First-principles data

* PbBi2Se4, atomically thin sheet, uniaxially strained in-plane by +1%, normal to a shortest lattice vector: HSE06@PBE calculated band gap 1.33 eV
* NbWCrN3 (P3m1): LDA (VWN) (remark: not the ground state; doubtful) calculated band gap 0.00 eV
* Au2In (P63/mmc): rev-vdW-DF2 calculated band gap 0.00 eV
* In3GaP4 (Cm), -0.5% strain applied along the [001] axis: HSE06@PBE calculated band gap 1.34 eV [experiment: In0.75Ga0.25P (P63mc): band gap 1.6 eV (nanostructure, 10 K, photoluminescence assigned to band-to-band emission)]
* fluorite-type PtIn2, P = 2 GPa: PBEsol calculated band gap 0.00 eV
* GeSi2C2Sn (P3m1): MS2 calculated band gap 0.00 eV
* SrCaC2O6 (Pmc2_1): HSE06@PBE calculated band gap 6.88 eV
* kyawthuite (BiSbO4): WC calculated band gap 2.73 eV
* wurtzite ZnS (P6_3mc), +0.75% strain applied along the [0001] axis: GW (G0W0 from PBEsol) calculated band gap 3.35 eV [experiment: unstrained ZnS (2H, P63mc): band gap 3.91 eV (2 K, gap at Gamma)]
* LaYO3 (P3m1), +3% (10-10) biaxial strain: HSE06@PBE calculated band gap 5.93 eV
* AuCu2Sn (Pmmn): LDA calculated band gap 0.00 eV
* In5GaP6 (Pm): PBE calculated band gap 0.47 eV
* ZnSiN2 (P3m1), P = 6 GPa: GW (G0W0 from PBE) calculated band gap 1.97 eV
* SnGeN2 (Ima2), +3% biaxial strain in the (010) plane, other dimensions held: PBE0@PBE calculated band gap 2.24 eV
* SrBrI, atomically thin sheet: PBE+D3(BJ) calculated band gap 4.43 eV
* W3MoS4Se4 (P3m1), +1.2% uniaxial strain along [1-100]: GFN1-xTB (tight binding) calculated band gap 1.36 eV
* Mo2Al (I4/mmm): PBEsol calculated band gap 0.00 eV
* MgZnO2 (P4/mmm), +0.75% (001) biaxial strain: GW (G0W0 from PBE) calculated band gap 3.24 eV [experiment: Mg0.5Zn0.5O (alloy): band gap 4.5 eV (film)]
* Mo3ReSe8 (Pmm2): rSCAN calculated band gap 0.00 eV
* In2SeS (P6_3mc), P = 1 GPa: HSE06@PBE calculated band gap 1.26 eV
* ZrTa5C6 (P-3m1), -2% (0001) biaxial strain: PBEsol calculated band gap 0.00 eV
* HfZrO4 (P-4m2), +0.8% (001) biaxial strain: HSE06+D3(BJ) calculated band gap 5.86 eV
* K3TaNb2O9 (Cmmm): HSE06@PBE calculated band gap 3.58 eV
* SiS2 (P4_2/nmc), constrained to the GeS2 lattice: PBE+D3(BJ) calculated band gap 1.50 eV